DFT results

[r2SCAN meta-GGA] La2Cu3Zn6 [P-62m]: abs(C_Q) for Cu = 26.0 MHz, highest-frequency Cu NQR line = 13.0 MHz
[r2SCAN meta-GGA] PtCoZrMg [F-43m, cubic]: shortest Mg–Co bond length = 2.77 Å, shortest Mg–Pt bond length = 2.77 Å, shortest Zr–Co bond length = 2.77 Å
[r2SCAN meta-GGA] SnAlPd14 [P4/mmm, tetragonal]: ħω_p (intraband, unscreened) = 4.74 eV, smallest principal value of unscreened ħω_p = 4.39 eV, plasmonic quality factor −ε_1/ε_2 at 633 nm = 0.64, solar energy absorption of an opaque layer = 31 %, T_lum (film thickness 10 nm) = 25 %, width of the hyperbolic region = 0.00 eV
[r2SCAN meta-GGA] Pt2Co [Immm, orthorhombic]: ρλ along the worst axis = 13.4 ×10⁻¹⁶ Ω m², transport spin polarization P_t = 35 %
[r2SCAN meta-GGA] Au3NiBa8 [C222, orthorhombic]: bulk elastic modulus = 14 GPa
[r2SCAN+U] ZnTi2(PO4)3 [R-3c]: ratio of bulk modulus to shear modulus = 2.50, speed of longitudinal sound waves = 8.10 km/s, S-wave velocity V_S = 4.14 km/s, mean sound speed = 4.64 km/s, Debye temperature (Θ_D) = 600 K, minimum lattice contribution to the thermal conductivity = 1.7 W/(m·K)
[r2SCAN+U] MoMg2O4 [P4_122, tetragonal]: electric field gradient V_zz at Mo = -9.66 ×10²¹ V/m², asymmetry parameter of the electric field gradient at Mo = 0.21, abs(C_Q) for Mo = 5.14 MHz, highest-frequency Mo NQR line = 1.53 MHz
[HSE06 hybrid DFT] coronene (C24H12): computed smallest direct band-gap energy E_g,dir = 3.12 eV, computed band gap with SOC = 2.97 eV; vs expt.: C24H12 (P21/c): optical gap 2.8 eV (film, 100 nm, electron energy-loss spectroscopy)